Within DFT-PBEsol, HfSnO₄ (space group P4̄2₁m) is found to have a theoretical VBM–CBM gap of 2.3 eV. Experimentally, BiSbTeSe2 (phase not stated) has a band gap of 0.3 eV (single crystal, approximate, bulk gap of topological insulator). BiSbTeSe₂ (space group R3m) was studied in DFT (LDA), where its theoretical VBM–CBM gap equals 0.3 eV. Within HSE06@PBE, Li₅NCl₂ (space group P2/m) is found to have a theoretical VBM–CBM gap of 3.1 eV. In the lab, PtS (tetragonal, B17, P42/mmc) shows a band gap of 0.64 eV (polycrystal, thermal gap, p-type). The (101) surface of PtS (space group P42/mmc) (18.3 Å film) was studied in DFT (r2SCAN), where its theoretical VBM–CBM gap equals 0.6 eV. As measured, bulk PbTe (Fm-3m) has a band gap of 0.3 eV (298 K). The (001) face of rock-salt lead(II) telluride (9.6 Å thin film) was studied in HSE03, where its theoretical VBM–CBM gap equals 1.1 eV. The (100) face of TiSnO₄ (space group I4̄m2) (3.8 Å thin film) was studied in DFT-PBE, where its theoretical VBM–CBM gap equals 3.0 eV. Ca3BN3 (space group P4/mmm) was studied in HSE06@PBE, where its theoretical VBM–CBM gap equals 1.6 eV. Within DFT-PBE, AlB₃As₄ (space group P4̄3m) is found to have a theoretical VBM–CBM gap of 0.8 eV. Within HSE03, a (101̄0) thin film of strontium (thickness: approx. 7 Å) is found to have a theoretical VBM–CBM gap of 0.0 eV. Experimentally, In2O3 (cubic, Ia-3) has a band gap of 2.6 eV (indirect, forbidden). indium(III) oxide (space group Pbcn) was studied in HSE06@PBE, where its theoretical VBM–CBM gap equals 2.2 eV. A (110) thin film of titanium dihydride (about 8 Å thick, with lutetium in place of the outermost titanium) was studied in DFT (r2SCAN), where its theoretical VBM–CBM gap equals 0.0 eV. Within PBE+D3(BJ), a (110) film of GaBi (about 11 Å thick, with P for the outermost Bi) is found to have a theoretical VBM–CBM gap of 0.0 eV. In experiments on Al0.5In0.5P (alloy, F-43m), the smallest direct gap is 2.69 eV (film, 5 K). AlInP₂ (space group P4̄m2) was studied in HSE06@PBE, where its theoretical VBM–CBM gap equals 2.3 eV. Sc₂PBrCl₂ (space group P4/mmm) was studied in PBE+rVV10L, where its theoretical VBM–CBM gap equals 0.0 eV. Within HSEsol, the (100) face of Al₅P₃As₂ (space group Imm2) (3.9 Å thin film) is found to have a theoretical VBM–CBM gap of 2.8 eV. A 2D sheet of CdI2-type vanadium ditelluride (1-layer slab) was studied in DFT-PBE, where its theoretical VBM–CBM gap equals 0.0 eV.